With DFT (r2SCAN), we obtain for V<sub>4</sub>C<sub>2</sub>AsSe (space group P-6m2, No. 187) a phonon-limited resistivity at 300 K of 47.6 μΩ cm.
With DFT (PBEsol), we obtain for W<sub>4</sub>Cu (space group I4/mmm, No. 139) a phonon-limited resistivity at 300 K of 73.6 μΩ cm.
With DFT (PBEsol), we obtain for TaTi<sub>3</sub>C<sub>4</sub> (space group Cmmm, No. 65) a phonon-limited resistivity at 300 K of 13.7 μΩ cm.
Calculations on TaMoZnPt (space group Pmmm, No. 47) with DFT (r2SCAN) yield a phonon-limited resistivity at 300 K of 23.1 μΩ cm.
Calculations on BaSrPt (space group I4mm) with DFT (r2SCAN) yield a phonon-limited resistivity at 300 K of 57.2 μΩ cm.
With DFT (PBEsol), we obtain for Zr4Al (space group I4/m) (remark: doubtful) a phonon-limited resistivity at 300 K of 108.4 μΩ cm.
With DFT (r2SCAN), we obtain for Sr<sub>2</sub>RhAuN (space group P4/mmm, No. 123) a phonon-limited resistivity at 300 K of 7.7 μΩ cm.
With DFT (PBEsol), we obtain for ScHf<sub>2</sub>N<sub>2</sub> (space group Immm, No. 71) a phonon-limited resistivity at 300 K of 26.5 μΩ cm.
Calculations on ZnYSn2 (space group I4/mmm) with DFT (PBEsol) yield a phonon-limited resistivity at 300 K of 14.0 μΩ cm.
Calculations on PdCoO<sub>2</sub> delafossite (+1.2% shear, axes [11-20] and [0001]) with DFT (r2SCAN) yield a phonon-limited resistivity at 300 K of 4.8 μΩ cm. In experiments on PdCoO2 (delafossite 3R, R-3m), the resistivity is 3.1 μΩ cm (in the basal plane, 295 K, four-wire transport on focused-ion-beam-patterned crystal).
Calculations on VNb3C2N2 (space group P3m1) with DFT (PBEsol) yield a phonon-limited resistivity at 300 K of 27.0 μΩ cm.
With DFT (r2SCAN), we obtain for Co<sub>2</sub>AlGe<sub>2</sub> (space group P-3m1, No. 164) a phonon-limited resistivity at 300 K of 13.9 μΩ cm.